{"formula": "Ba5InAl5", "sg": "P-6m2", "case": "Cd substituting for Al (4-fold site), 1 in 15", "xc": "PBEsol", "substitution energy [eV]": 0.15}
{"formula": "Ag3 Cu1 (100)", "sg": "P4/nmm", "case": "7.1 Å slab", "xc": "r²SCAN", "density of states within about 0.2 eV of the Fermi level [states/eV per atom]": 0.285}
{"formula": "Cu1 Ga2 Ru1", "sg": "P4/mmm", "xc": "SevenNet-l3i5 (machine-learned potential)", "remark": "doubtful: it relaxed to a cell whose proportions differ from the given one's by over 8%", "shear modulus (Hill average) [GPa]": 17.13, "Young's modulus (Hill average) [GPa]": 48.83, "elastic constant C11 [GPa]": 129.4, "elastic constant C12 [GPa]": 103.8, "elastic constant C13 [GPa]": 98.08, "elastic constant C33 [GPa]": 125.9}
{"formula": "SnPtS3Se", "sg": "Cm", "case": "neutral Sn-on-Pt antisite, 36-atom cell, from the pure elements", "xc": "r²SCAN+D3(BJ)-ATM", "defect formation energy [eV]": -0.29}
{"formula": "open-framework Si (Si24)", "sg": "Cmcm", "case": "Rh_{Si} (site 3 of 3), 1/36 substitution", "xc": "HSE06", "remark": "doubtful: the run may have ended in a false, metastable or unconverged electronic or spin state", "theoretical widest gap near the Fermi level [eV]": 0.239, "theoretical gap between filled and empty levels [eV]": 0.000, "net spin moment of the cell [μB]": 0.500, "largest spin moment on one atom [μB]": 0.066, "measured": "undoped Si (Cmcm): band gap = 1.29 eV (powder, optical absorption edge)"}
{"formula": "Br6 Ge1 Sb1 Tl1 (112̄0)", "sg": "P312", "case": "14.3 Å slab", "xc": "HSE06", "surface energy [J/m²]": 0.05}
{"formula": "Co2 Ir3 W1", "case": "(110)-cut slab, around 8 Å in thickness, indices relative to the ordered structure's axes", "xc": "PBEsol+DMFT", "largest lasting moment of a d shell in the paramagnet [μB]": 1.145, "largest instantaneous moment of a d shell [μB]": 1.744, "mass enhancement of the quasiparticles": 1.678}
{"formula": "Te8 Ti1 Zr3", "sg": "C2/m", "xc": "r²SCAN+D3(BJ)", "density of states within about 0.4 eV of the Fermi level [states/eV per atom]": 0.312}